Formula & Space group & Case & Theory & Remark & Result & expt. \\
\hline
Cd2ZnSe3 & Cc & - & derived from a search for surface states (r2SCAN+rVV10) & may differ on a face or cut of like energy & share of the crystal's semilocal gap that the face keeps 100 % & - \\
beta-MgAgSb & - & - & r²SCAN & - & volume 22.2 Å³ per atom & MgAgSb (I-4c2): volume 22.27 Å³/atom (diffraction) \\
Ni$_{2}$SiO$_{4}$ spinel & - & double counting: following, kelvin: 600 & r2SCAN+DMFT at 600 K with no U on the anions & - & magnetic ions' share of the states at the poorer edge of the gap by DMFT, taken as 0 if there is no gap or a wide band sets it 0.00 % & - \\
TlScS$_{2}$ & No. 194 & - & r2SCANh & - & calculated least direct gap 2.62 eV; calculated band gap with spin-orbit coupling 1.40 eV; density 5.61 g/cm³; energy above competing phases -19 meV/atom & band gap 1.51 eV (optical) \\